When TeO2F2 (space group P21/c, No. 14) is calculated with r2SCAN+D4, the formation energy is -1.56 eV per atom. We ran the study of a defect (r2SCAN, against HSE06's band edges, with one trapped carrier's self-interaction removed) on Cu_Zn in ZnGaPS (space group Pmn21, No. 31) and found that its defect's formation energy in mid-gap, under the growth that favours it is -0.15 eV. We ran r2SCAN+rVV10 on Hg2BeBr2Cl2 (space group C2) and found that its bulk modulus is 18 GPa. When MnCo2Zn (space group Fm-3m) is calculated with r2SCAN meta-GGA, the formation energy is 0.01 eV per atom. When Ba20Bi3Sc8O28 (space group P4/mmm, No. 123) is calculated with r2SCAN meta-GGA (remark: the magnetic order is undecided), the largest atomic moment is 0.04 μB, the magnetisation is 0.01 T and the size of the spin polarisation at Fermi level is 41 %. When Be2FeAl3O8 (space group P21/m, No. 11) is calculated with r2SCAN+U, the density is 3.95 g/cm³ and the energy above competing phases is 9 meV/atom. We ran r2SCAN meta-GGA on TiAl3 (space group I4/mmm, No. 139) and found that its shear modulus is 96 GPa and its Young's modulus is 226 GPa. Measurements on TiAl3 (D0_22, I4/mmm) find a Young's modulus of 215.7 GPa. Measurements on TiAl3 (tI8, I4/mmm) find a shear modulus of 93 GPa (polycrystal, average of single-crystal constants). When TaVSi (space group Pnma, No. 62) is calculated with r2SCAN meta-GGA, the formation energy is -0.68 eV per atom. We ran r2SCAN meta-GGA on SrRuO3 (space group Cmcm, No. 63) and found that its volume is 12.2 Å³ per atom. Experimentally, SrRuO3 (Pnma) has a volume of 12.08 Å³/atom (diffraction). We ran r2SCAN meta-GGA on CsCuNpSe2S (space group Cmcm) (remark: the magnetic order is undecided) and found that its net magnetic moment is 0.50 μB per atom. We ran r2SCAN meta-GGA on La4PaNb10Al20 (space group I4/m, No. 87) and found that its net magnetic moment is 0.00 μB per atom. We ran r2SCAN meta-GGA on Sr2Si3O8 (space group P21/c, No. 14) and found that its volume is 15.2 Å³ per atom. We ran r2SCAN meta-GGA on Pd2Ag5Au5 (space group C2/m, No. 12) and found that its formation energy is -0.10 eV per atom. When SrLaCuGaO5 (space group Cm, No. 8) is calculated with r2SCAN meta-GGA, the largest atomic moment is 0.50 μB, the magnetisation is 0.00 T and the lead of parallel spins over the best other order is -85 meV per magnetic atom. We ran r2SCAN meta-GGA on the (001) surface of MgRh2IrGaGe (space group Pnma, No. 62) and found that its adsorption energy of whole H2O in r2SCAN is -0.79 eV. When MnPdGe (space group Ima2) is calculated with r2SCAN meta-GGA, the shear modulus is 35 GPa and the Young's modulus is 96 GPa. When In5P18 (space group P3m1, No. 156) is calculated with r2SCAN+rVV10, the formation energy is -0.02 eV per atom. We ran r2SCAN meta-GGA on CsBa7Ir12O36(O2) (space group P1, No. 1) (remark: the magnetic order is undecided) and found that its largest atomic moment is 0.47 μB, its magnetisation is 0.00 T and its size of the spin polarisation at Fermi level is 0.00 %. When PdAs3 (space group Im-3, No. 204) is calculated with DFT (PBEsol), the net magnetic moment is 0.00 μB per atom. When SiO2 (space group P212121, No. 19) is calculated with r2SCAN meta-GGA, the formation energy is -3.01 eV per atom. Measurements on SiO2 (phase not stated) find a formation enthalpy of -910.7 kJ/mol (298 K). We ran HSE06 hybrid DFT on Cs3Na2CuAs2 (space group P63/mmc) and found that its theoretical least direct gap is 1.02 eV and its theoretical band gap with spin-orbit coupling is 0.93 eV. When ordered Ga0.5Al0.5Sb (space group P-4m2, No. 115) is calculated with r2SCAN+rVV10, the density is 4.90 g/cm³, the energy above competing phases is 2 meV/atom and the cohesive energy is 3.31 eV/atom. We ran HSE06+D3 on PtS2 (space group P-3m1, No. 164) and found that its formation energy is -0.42 eV per atom. In experiments on it, the formation enthalpy is -108.8 kJ/mol, or -0.3759 eV/atom. We ran r2SCAN meta-GGA on the (110) surface of FeIr2 (space group Immm, No. 71) and found that its work function is 5.27 eV. We ran r2SCAN meta-GGA on the (100) surface of Be2BPN4 (space group I-4, No. 82) and found that its surface energy is 4.02 J/m². We ran r2SCAN meta-GGA on RhSn (space group P213) and found that its formation energy is -0.46 eV per atom. When ThHfMoRe3 (space group P63mc, No. 186) (treated as non-magnetic) is calculated with r2SCAN meta-GGA, the bulk modulus is 209 GPa. We ran r2SCAN+rVV10 on Cs2SnSe2S (space group C2/m, No. 12) and found that its shear modulus is 5 GPa and its Young's modulus is 15 GPa. When v_Si^0 in V10Si3O16 (space group R-3m, No. 166) is calculated with r2SCAN meta-GGA, the change of the net moment by a vacancy is 0.82 μB. When Li3In17N18 (space group Pm) is calculated with HSE06 hybrid DFT, the theoretical band gap is 0.85 eV. When Cu2GeO3 (space group P63/m, No. 176) is calculated with r2SCAN meta-GGA, the formation energy is -1.01 eV per atom. When Nb4S9 (space group R3m, No. 160) is calculated with r2SCAN+D4, the density is 3.68 g/cm³, the energy above competing phases is 108 meV/atom and the states at Fermi level is 0.60 per eV per atom.